Calculated properties

* Y5Pb3 [P63/mcm]: PBE+D3 cell length a 8.974 Å, cell parameter along the c axis 6.551 Å
* wurtzite-stannite Cu₂CdGeS₄: r²SCAN cell length a 7.698 Å, lattice parameter b 6.536 Å, cell parameter along the c axis 6.293 Å [experimental value: a = 7.702, b = 6.549, c = 6.293 Å (orthorhombic wurtzite-like, diffraction, on the paper's own axes)]
* spinel MgCr₂O₄: vdW-DF2 cell length a 8.510 Å [experimental value: a = 8.322 Å (spinel)]
* C15 GdPt₂: HSE cell length a 7.674 Å [experimental value: a = 7.577 Å (C15 Cu2Mg type)]
* NaLuS2 [R-3m]: rev-vdW-DF2 cell length a 3.877 Å, cell parameter along the c axis 19.778 Å [experimental value: a = 3.891 Å (X-ray diffraction)]
* α-WCl₆: DFT-LDA cell length a 5.867 Å, cell parameter along the c axis 15.985 Å [experimental value: a = 6.1, c = 16.71 Å (α)]
* Cu1 P2 [P2₁/c, No. 14]: GGA-PBE cell length a 5.811 Å, lattice parameter b 4.833 Å, cell parameter along the c axis 7.553 Å, interaxial angle β 112.55 deg [experimental value: a = 5.8, b = 4.806, c = 7.526 Å (X-ray diffraction, on the paper's own axes)]
* isoferroplatinum (FePt₃): LAK cell length a 3.949 Å [experimental value: a = 3.866 Å (isoferroplatinum)]
* alpha-KNO₃ [Pnma, No. 62]: r²SCAN+D4 cell length a 6.166 Å, lattice parameter b 5.403 Å, cell parameter along the c axis 9.153 Å [experimental value: a = 5.41 Å (oP20, on the paper's own axes)]
* B1 LaN: B3LYP cell length a 5.344 Å [experimental value: a = 5.3 Å (NaCl type)]
* H1 K1 O1 [P2₁/c, No. 14]: GGA-PBEsol cell length a 5.478 Å, lattice parameter b 3.940 Å, cell parameter along the c axis 7.844 Å, interaxial angle β 111.08 deg [experimental value: a = 5.947 Å (77 K, neutron powder diffraction, on the paper's own axes)]
* Ba5(BO3)3F [Pnma]: rVV10 cell length a 7.624 Å, lattice parameter b 14.932 Å, cell parameter along the c axis 10.364 Å [experimental value: a = 7.608, b = 14.83, c = 10.287 Å (orthorhombic, Sr5(BO3)3F type, Pnma setting, X-ray diffraction, on the paper's own axes)]